DFT results

formula  symmetry  case  functional  remark  volume [Å³ per atom]  expt.
NiZnC6N6  Fm-3m  -  SG4  -  19.3  -
InGa$_4$N$_2$As$_3$  R3m  uniaxial [11$\bar{2}$0] strain of +2.4%  PET-MAD-S 1.6 (machine-learned potential)  -  19.1  -
SnAu$_2$SbBi$_2$  Cm  P = 1 GPa  PET-OMAD-S (machine-learned potential)  doubtful  26.6  -
Ca$_4$Ni$_4$Cd  C2/m  -  HISS  -  21.3  -
NaZn$_4$As$_3$  R$\bar{3}$m  uniaxial [11$\bar{2}$0] strain of +1.6%  HSE06 hybrid DFT  -  20.7  unstrained NaZn4As3 (R-3m): volume = 20.61 Å³/atom (200 K, diffraction)
ε-indium monoselenide  -  uniaxial [11$\bar{2}$0] strain of +1.2%  rev-vdW-DF2  -  30.0  -
Sr$_2$CoGe  R3m  -  r2SCAN meta-GGA  -  30.8  -
Be$_2$Mg$_3$Se$_2$Te$_3$  R3m  (0001) in-plane biaxial strain of +2%  r2SCAN meta-GGA  -  27.1  -